crystal; symmetry; theory; energy of formation [eV per atom]; lab value
Lu2YCu; P4/mmm; DFT (PBEsol); -0.09; -
ZrSnO4; No. 31; r²SCAN+rVV10; -2.84; -
uranyl metavanadate (UV2O8); No. 50; r²SCAN+rVV10; -2.74; -
Ti2InH2; No. 139; DFT (r2SCAN); -0.43; -
Rb2NaLu3F12; No. 11; DFT (r2SCAN); -3.86; -
Sr2CdSb2; No. 36; hybrid DFT (HSE06); -0.98; -
Ba5Zr5Ge2S19; No. 11; r²SCAN+rVV10; -1.80; -
Ge2O3Te; No. 46; DFT (r2SCAN); -1.26; -
Zr5C3S; No. 186; DFT (r2SCAN); -1.16; -
Li2Ti2CO2; R-3m; DFT (r2SCAN); -1.96; -
AgHS; No. 160; DFT (r2SCAN); -0.12; -
Nb3Rh4Pd2B6; No. 1; DFT (r2SCAN); -0.52; -
germanium telluride (GeTe); No. 26; r²SCAN+D4; -0.03; GeTe (R3m): formation enthalpy = -49.5 kJ/mol (powder, 298 K)
Pd2InSb; Fm-3m; DFT (r2SCAN); -0.32; -
Cs2Pb2Te3; No. 155; DFT (r2SCAN); -0.71; -
K3BP2; No. 14; r²SCAN+rVV10; -0.53; -
Na4Au3; No. 220; r²SCAN+rVV10; -0.16; -
Tl3SeI; No. 107; r²SCAN+rVV10; -0.46; -
PdPtTe2; No. 160; r²SCAN+rVV10; -0.32; -
zircon-type calcium chromate; -; r²SCAN+rVV10; -2.56; formation enthalpy = -1379 kJ/mol (tetragonal)
Ba3Al2Si2; No. 71; DFT (r2SCAN); -0.46; -
Mg2ZnP2; No. 156; hybrid DFT (HSE06); -0.61; -
SrNdBi6; No. 225; r²SCAN+rVV10; -0.52; -
NbWB2; No. 38; DFT (r2SCAN); -0.64; -